DFT results

According to DFT-PBEsol, HgInGaSe<sub>4</sub> (space group Aem2) (at 1 GPa) has a calculated electronic band gap of 0.23 eV.
According to MACE-MPA-0 (machine-learned potential), CdSiO3 (space group R32) has a volume per atom of 10.5 A^3/atom. As measured, CdSiO3 (P21/c) has a volume of 12.62 Å³/atom (293 K, diffraction).
According to DFT-PBEsol, Sr<sub>2</sub>ZrRuO<sub>6</sub> (space group I4/m) has a volume per atom of 12.8 A^3/atom.
According to Stillinger-Weber (force field), CdHgZnS<sub>3</sub> (space group P3m1) (-3.6% biaxial strain in the (0001) plane) has an E(ε) − E(0) of 26.59 meV atom⁻¹ and an avg. in-plane stress (+ = tension) of -4.986 GPa.
According to PBE+D3(BJ), ordered Sc<sub>2</sub>Se<sub>1.5</sub>Te<sub>1.5</sub> (space group P2/m) has a reciprocal of the direction-averaged inverse hole effective mass of 0.269 m_0.
According to GFN1-xTB (tight binding), WS<sub>3</sub> (tungsten trisulfide) (space group Pm-3m) has a density of states at the Fermi energy of 0.479 states/eV per atom, a mean Fermi speed of 2.152 10⁵ m/s and an E − E(P6/mmm) of -2.66 meV atom⁻¹.
According to DFT-PBE, GePb<sub>2</sub> (space group I-4m2) has a ΔE<sub>f</sub> of 0.27 eV/atom.
At the MACE-MPA-0 (machine-learned potential) level, MnAs (manganese arsenide) (space group P6<sub>3</sub>/mmc) (started as P63/mmc) shows a volume per atom of 16.5 A^3/atom. Experiment gives MnAs (Pnma) a volume of 16.73 Å³/atom (diffraction).
At the MACE-MPA-0 (machine-learned potential) level, BaCaMg<sub>2</sub>Zn<sub>2</sub> (space group Amm2) (+1% biaxial strain in the (100) plane) shows an E(ε) − E(0) of 0.796 meV atom⁻¹ and an avg. in-plane stress (+ = tension) of 0.476 GPa.
According to DFT-PBE, ordered Zr<sub>0.5</sub>Ti<sub>0.5</sub>Si (space group Pmn2<sub>1</sub>) (at 7.5 GPa) has a length of lattice vector a of 3.675 angstrom, a length of lattice vector b of 6.644 angstrom, a unit-cell parameter c of 5.109 angstrom, a calculated density of 5.199 g/cc, a mean nearest-neighbour distance of 2.506 angstrom and a shortest Si–neighbor distance in the first coordination shell of 2.405 angstrom.
At the DFT (LDA) level, B2 YRh (space group Pm-3m) (at 4 GPa) (remark: without LO-TO splitting) shows a highest-frequency Γ mode without LO–TO splitting of 157 1/cm.
According to PET-OMat-S (machine-learned potential), Y<sub>3</sub>Cu<sub>2</sub> (space group P6<sub>3</sub>/m) (+3% biaxial strain in the (11-20) plane, other dimensions held) has an E(ε) − E(0) of 15.52 meV atom⁻¹ and an avg. in-plane stress (+ = tension) of 3.257 GPa.
At the PET-OMat-S (machine-learned potential) level, Hf<sub>5</sub>VC<sub>4</sub> (space group P-3m1) shows a volume per atom of 14.5 A^3/atom.
At the DFT-PBE level, Ti3V3Al2C4 (space group P3m1) shows a ΔE<sub>f</sub> of -0.71 eV/atom.
According to DFT-PBE, Ta3NbC4 (space group P-1) (C2/m order with 42% unlike pairs) has a volume per atom of 11.2 A^3/atom.
At the DFT (LDA) level, yavapaiite-type BaMoP<sub>2</sub>O<sub>8</sub> shows a magnetic moment per atom of 0.17 Bohr magnetons per atom.